According to HSE06, orthorhombic SrCaMn4P4 (strontium calcium manganese phosphide) in Cmmm has a N(E) within ~0.4 eV of EF of 0.234 states/eV per atom, a degree of spin polarisation around EF of -12.22 % and a max. atomic spin moment ms of 4.402 μ_B. According to r²SCAN, orthorhombic ScYPt2 intermetallic in Amm2 has an intrinsic resistivity at 300 K of 21.8 uOhm cm. At the rev-vdW-DF2 level, rhombohedral Ba2Mg3Ag intermetallic in R-3m shows a N(E) within ~0.2 eV of EF of 0.879 states/eV per atom. According to rVV10, hexagonal Ca2PdAgP2 (calcium palladium silver phosphide) in P-6m2 has a N(E) within ~0.2 eV of EF of 0.329 states/eV per atom. According to r²SCAN, tetragonal Sc2PN in P4/mmm (at 1.5 GPa) has a lowest zone-center optical phonon frequency (negative if imaginary) of -189.1 cm^-1. At the r²SCAN level, orthorhombic Ta2NbN3 (tantalum niobium nitride) in Ima2 shows a volume per atom of 11.4 Å^3/atom. At the PET-MAD-S 1.6 (machine-learned potential) level, In2Ga5AlAs8 in P3m1 shows an enthalpy of formation of -0.42 eV per atom. At the PBEsol level, tetragonal YIn2Al intermetallic in P4/mmm shows a c-axis resistivity scaling figure of merit (ρ0λ) of 12.75 10⁻¹⁶ Ω m², a VRH Poisson's ratio of 0.262, a longitudinal wave speed cL in a polycrystal of 4.265 km/s, a transverse wave speed cT in a polycrystalline solid of 2.421 km/s and a Debye temperature (elastic) of 285.4 K. According to PBEsol, cinnabar (mercury(II) sulfide) (remark: without LO-TO splitting) has a maximum zone-center phonon frequency (no LO-TO splitting) of 326 cm^-1. As measured, it has a highest zone-centre phonon of 342 cm⁻¹ (Raman and infrared spectroscopy). According to PBEsol, tetragonal VZrTaO6 (vanadium zirconium tantalum oxide) in P4_2nm has an enthalpy of formation of -2.89 eV per atom. At the HSE06 level, hexagonal TiZnGa intermetallic in P-6m2 shows a lowest zone-center optical phonon frequency (negative if imaginary) of 79.25 cm^-1. According to r²SCAN, aluminium antimonide (-3.6% biaxial strain in the (001) plane, other dimensions held) (remark: without LO-TO splitting) has a maximum zone-center phonon frequency (no LO-TO splitting) of 346 cm^-1. Experiment gives unstrained AlSb (F-43m) a highest zone-centre phonon of 319 cm⁻¹ (infrared reststrahlen reflectivity).